Computed values

tetragonal CuAl2AsS2 (I-4m2) by PET-OMAD-S (machine-learned potential) -> average volume per atom 19.5 Å³/atom
rhombohedral In4Se3S (R3m), +1% uniaxial strain along [11-20] by RS-DDH -> calculated band gap 1.22 eV
orthorhombic Sr2HfO4 (Pbam), -1.5% biaxial strain in the (001) plane by r²SCAN+D3(BJ)-ATM -> strain energy 5.404 meV/atom, mean biaxial stress (tension positive) -3.981 GPa
Ta2NiIrPt2Zn2 (C222) by r²SCAN-L (remark: doubtful: it includes the strain energy of another functional's geometry) -> heat of formation -0.47 eV atom⁻¹
tetragonal V4Al3 (I4/mmm) by vdW-DF-cx -> density of states N(E) averaged over approximately E_F ± 0.2 eV 0.627 states/eV per atom
AgTlSe (Pnma) by r²SCAN -> average volume per atom 24.8 Å³/atom; vs measured: volume = 25.11 Å³/atom (diffraction)
rhombohedral RbCl3 (R-3m) by MACE-MPA-0+D3(BJ) (machine-learned potential) -> average volume per atom 44.5 Å³/atom
herzenbergite (tin monosulfide) by r²SCAN -> softest optical mode frequency at q = 0 (negative if unstable) 38.26 cm⁻¹, lattice thermal conductivity (κ_xx + κ_yy + κ_zz)/3 at room temperature 2.653 W m⁻¹ K⁻¹, average κ_L at room temperature (isotopically pure) 2.724 W m⁻¹ K⁻¹; vs measured: thermal conductivity = 3.03 W/(m K) (single crystal, 298 K, lattice part, before Se alloying)
CaCu2Ga3 (P6/mmm) by GAM -> density of states N(E) averaged over approximately E_F ± 0.2 eV 0.264 states/eV per atom
delta-hafnium nitride by GGA-PBEsol -> electron-phonon coupling parameter 0.715, electron mean free path at room temperature 6.031 nm
rhombohedral Ba2NF (R-3m) by GGA-PBEsol -> heat of formation -1.81 eV atom⁻¹
tetragonal Hf3ZrO8 (I-42m) by LDA (remark: doubtful: it includes the strain energy of another functional's geometry) -> mixing enthalpy with respect to P42/nmc HfO2 and P42/nmc ZrO2 0.194 meV/atom
tetragonal RbKCa2Sb2 (P4mm) by PET-OMat-S (machine-learned potential) -> softest optical mode frequency at q = 0 (negative if unstable) 46.48 cm⁻¹
trigonal BaRhSbO6 (P312) by LDA+SOC -> magnetic moment 0.22 μB/atom
monoclinic PTeSe (C2/m) by PBEsol+D3(BJ) -> calculated band gap 0.00 eV
orthorhombic lanthanum yttrium oxide, -2.4% biaxial strain in the (001) plane by PET-OMAD-S (machine-learned potential) -> average volume per atom 14.8 Å³/atom